When Si(Al) in ordered Ga0.25Al0.75As in P-43m, #215 (under the most favorable growth conditions for the defect) is calculated with r²SCAN with HSE06 band edges, the ΔEf(q = +1) with the Fermi energy at the VBM is -0.68 eV, the ΔEf(q = 0) with the Fermi energy at the VBM is 1.21 eV and the ΔEf(q = -1) with the Fermi energy at the VBM is 3.54 eV.
When the (100) surface of Gd4GeO8 in Pnma (ending in 2 O over Gd and Ge, from the bulk band edges) is calculated with HSE06, the conduction band minimum below the vacuum level is 1.47 eV.
When a statistically disordered mixed crystal of Pb0.875Ni0.125S in Fm-3m, #225 is calculated with HSE06, the calculated Eg is 0.91 eV.
We ran r²SCAN+U on a (100)-oriented surface of Ga2AlVO6 in C2/c, #15 (outermost layer Ga, subsurface O) and found that its Ga surface-atom displacement along the outward normal, referenced to the slab center is -0.64 Å.
We ran r2SCAN on neutral V(Mn) in L21 Rh2MnAl (μ_Mn at the Mn-rich limit) and found that its E_f (unrelaxed) is 2.50 eV and its net moment change is 4.7 μB.
We ran r²SCAN with HSE06 band edges on Cl(O) in Bi2SiO5 in Cmc21, #36 (on the 8b lattice site at 0.25, 0.49, 0.22) (remark: further charges may be stable) and found that its photoluminescence linewidth at 300 K for recombination of a valence-band hole with the defect in charge state 0 is 0.63 eV.
We ran r2SCAN on Dy2CuB8O16 in P21/c, #14 and found that its atomic volume is 9.8 Å^3/atom. When it is measured, the volume is 9.87 Å³/atom (diffraction).
When the (001) surface of TlI in Cmcm (ending in TlI over TlI, from the bulk band edges) is calculated with r²SCAN+rVV10, the IP is 5.63 eV. In experiments on TlI (Cmcm), the ionisation energy is 5.6 eV (p-type).
When Be on In's site next to interstitial H in zinc-blende InP in F-43m is calculated with HSE06, the binding energy of the complex (Be(In)⁻¹ + H(i)⁺¹ ⇌ (Be(In)–H(i))⁰, isolated defects minus complex) is 0.87 eV.
When F(Se) in ordered W0.5Mo0.5Se2 in Cmm2, #35 (atomic position 4e: 0, 0.12, 0.33) is calculated with r²SCAN+rVV10 with HSE06 band edges, the no-phonon line energy for hole trapping by the defect in charge state 0 is 0.77 eV, the lattice reorganization energy λ (h⁺ capture, initial q = 0) is 0.37 eV, the average vibrational quantum for hole capture by a center of charge 0 is 21 meV, the lower bound on the Huang–Rhys factor S for hole capture in charge state 0 is 17.7, the classical barrier for nonradiative hole capture in charge state 0 is 0.10 eV and the Eem (radiative h⁺ capture, initial charge 0) is 0.40 eV.
When the (110) surface of Cr3GaC in Pm-3m (ending in half a plane of Cr over CrGaC) is calculated with r2SCAN, the Cr surface-atom displacement along the outward normal, referenced to the slab center is -0.15 Å.
When a (100)-oriented surface of AgCoPO4 in P-1, #2 (outermost layer O, subsurface O and AgP) is calculated with r²SCAN+U, the magnetization integrated within the sphere around each topmost Co atom is 2.57 μB.
We ran r2SCAN on the (01-1) surface of CuWO4 in P-1 (ending in O over Cu) and found that its surface energy σ is 0.61 J/m2.
When a (110)-oriented surface of Ba2FeTaO6 in Fm-3m, #225 (outermost layer a half-occupied layer of O, subsurface Ba2FeTaO2) is calculated with r²SCAN+U, the filled surface-state position with respect to the VB maximum is 0.43 eV and the tensile surface stress τ averaged over in-plane directions is 0.4 N/m.
We ran r²SCAN+rVV10 with HSE06 band edges on P on Sb's site in CdSnSbP in Cc (in the growth that favours it most) and found that its ΔEf(q = 0) with the Fermi energy at the VBM is 0.13 eV and its ΔEf(q = -1) with the Fermi energy at the VBM is 1.48 eV.
We ran RPA+ on HSE06's orbitals on H(i) migration in zircon-type ZrSiO4 (q=-1) (remark: this method missed its lab check) and found that its ΔEm for three-dimensional migration is 0.32 eV.
We ran r²SCAN+rVV10 on the (100) surface of BaSnSiSe4 in P21/m (ending in 2 Se over Si) and found that its surface energy σ is 0.34 J/m2.
When S on O's site in Li5ReO6 in C2/m (site 4i at 0.27 0 0.73, in the growth that favours it most) is calculated with r²SCAN with HSE06 band edges (remark: further charges may be stable), the ΔEf(q = +4) with the Fermi energy at the VBM is -6.60 eV, the ΔEf(q = +3) with the Fermi energy at the VBM is -3.66 eV, the ΔEf(q = +2) with the Fermi energy at the VBM is -2.32 eV, the ΔEf(q = +1) with the Fermi energy at the VBM is 0.48 eV, the ΔEf(q = 0) with the Fermi energy at the VBM is 2.33 eV and the ΔEf(q = -1) with the Fermi energy at the VBM is 6.04 eV.
When Er on Cd's site in CdBeSe2 in Pna21 (in the growth that favours it most) is calculated with r²SCAN with HSE06 band edges (remark: further charges may be stable), the formation energy (EF = Eg/2) is 1.02 eV.
When Gd(Mg) in ordered MgTe0.5Se0.5 in P3m1, #156 (crystallographic site 1a located at 0, 0, 0) is calculated with r²SCAN+rVV10 with HSE06 band edges (remark: further charges may be stable), the photoluminescence linewidth at 300 K for recombination of a valence-band hole with the defect in charge state 0 is 0.31 eV.
When a dilute Al solute in α-Ta2C in P-3m1 is calculated with r2SCAN (remark: it replaces Ta), the solution enthalpy at the solid solubility limit is 1.52 eV and the misfit volume ΔV is -1.9 Å³ per solute atom.
When CuAl3P2Se2 in P-4m2, #115 is calculated with r²SCAN with HSE06 band edges, the p-type doping limit above the VBM is 0.25 eV and the n-type doping limit below the CBM is 0.79 eV.
We ran HSE06 on F(O) in LaV2O6(IO3) in Pbcm, #57 (Wyck. 4d, x/a = 0.48, y/b = 1.0, z/c = 0.25) and found that its (0/+1) CTL above the VBM is 3.03 eV, its (0/+1) CTL below the CBM is 0.93 eV, its (-1/0) CTL above the VBM is 3.03 eV and its (-1/0) CTL below the CBM is 0.92 eV.
We ran HSE06 on Nd on Sr's site in SrTiO3 in Imma (remark: By its imaginary polar vibration the perfect crystal would distort at 0 K, and these numbers are for the undistorted form; 4f levels left out) and found that its (0/+1) CTL above the VBM is 3.38 eV and its (0/+1) CTL below the CBM is 0.00 eV.